Calculated properties

V₂MoW in #47
functional: mBEEF
theoretical band gap: 0.00 eV

CaPtSiN in P4/nmm
functional: HSE06 hybrid DFT
volume: 15.9 Å³ per atom

NbNi₂Si₃ in #115
functional: HISS
lowest optical phonon at the zone centre (negative if imaginary): 143.7 cm⁻¹

SnPbSi₂Se₆ in #149
functional: r2SCAN+rVV10
remark: doubtful: the gap is so narrow that the bands may be inverted
mean electron mass: 0.41 electron masses

FeIr₂ in #164
functional: HSE06 hybrid DFT
density of states within about 0.4 eV of the Fermi level: 0.683 states/eV per atom
spin polarisation near the Fermi level: -6.64 %
largest spin moment on one atom: 3.435 μB

Cs₂TiCl₄Br₂ in #12
functional: DFT-LDA
remark: doubtful
mean electron mass: 2.70 electron masses

ZrVN2 in Pmma
functional: SevenNet-0 (machine-learned potential)
remark: without LO-TO splitting
top optical phonon: 695 cm⁻¹

Mg₃ZnO₄ in #156, [0001] axis strained uniaxially by +2%
functional: mBJ
theoretical smallest direct gap: 3.855 eV

KSc₂F₇ in #65
functional: PET-MAD-S 1.6 (machine-learned potential)
volume: 14.0 Å³ per atom

TaNiSb in #194
functional: PET-OMat-S (machine-learned potential)
bulk modulus: 159 GPa

SnSTe in P63mc, -1% uniaxial strain along [1-100]
functional: mBEEF
density of states within about 0.2 eV of the Fermi level: 0.205 states/eV per atom

TaNb2Mo5 in I4/mmm
functional: PET-OMat-S (machine-learned potential)
elastic constant C44: 61.30 GPa
Poisson's ratio (Hill average): 0.345
longitudinal speed of sound in a polycrystal: 5.559 km/s
transverse speed of sound in a polycrystal: 2.701 km/s
elastic Debye temperature: 354.1 K

LiBiTi₂O₆ in #25
functional: TASK
remark: doubtful
hole mass (harmonic mean over directions): 2.246 m_e

Sr₄SiGeO₈ in #22
functional: r2SCAN+D3(BJ)
energy of formation: -3.03 eV per atom

Cd5MgSSe5 in R3
functional: DFT (PBEsol)
hole mass (harmonic mean over directions): 0.271 m_e
shear modulus (Hill average): 15.15 GPa
Young's modulus (Hill average): 41.45 GPa
elastic constant C11: 73.75 GPa
elastic constant C12: 44.68 GPa

YNbO₄ in #216
functional: DD-RSH-CAM
theoretical band gap: 9.05 eV
experiment: YNbO4 (C2/c): band gap = 4.1 eV (powder, absorption edge and luminescence excitation)